## Sr2Pt5Mg5 in Amm2
DFT (PBEsol) results
volume per atom: 19.9 Å3/atom

## CdSc2S4 in I-4
DFT (LDA) results
volume per atom: 24.5 Å3/atom

## elemental ruthenium in Im-3m
AM05 results
volume per atom: 13.7 Å3/atom
observed: Ru (P63/mmc): volume 13.57 Å³/atom (diffraction)

## Cu2NBr in C2
PBE+D3 results
volume per atom: 17.6 Å3/atom